Simulation summary

Crystal  Symmetry  System  Method  Volume per atom [Å³/atom]  measured
Ba2InSbO6  Fm-3m  -  LDA  13.8  -
YZrSn  P4/nmm  -  HSE  26.2  -
hexagonal B1 Ga1 In1 P3  #186  -  PET-OMAD-S (machine-learned potential)  18.6  -
tetragonal Ni2 Ru1 Ti1  #123  -  LAK  12.9  -
cubic Al1 Co1 Mo1 W1  #216  -  HSE  13.8  -
tetragonal Al1 B2 N3  #115  under biaxial strain of +1.5% in the (001) plane  r²SCAN+D3(BJ)  7.4  -
monoclinic Mo3 S3 Se2 Te1  #8  -  rVV10  20.8  -
tetragonal Cu3 Sc3 Se8 Si1  #81  -  PET-OMAD-S (machine-learned potential)  23.8  -
monoclinic Ni1 V5  #10  -  r²SCAN  12.7  -
rocksalt titanium carbide  #225  -  HSE03  10.0  volume = 10.13 Å³/atom (diffraction)
trigonal discandium carbide  #164  -  LDA  17.0  -
Y2Ga2Se  C2/m  -  GGA-PBEsol  21.4  -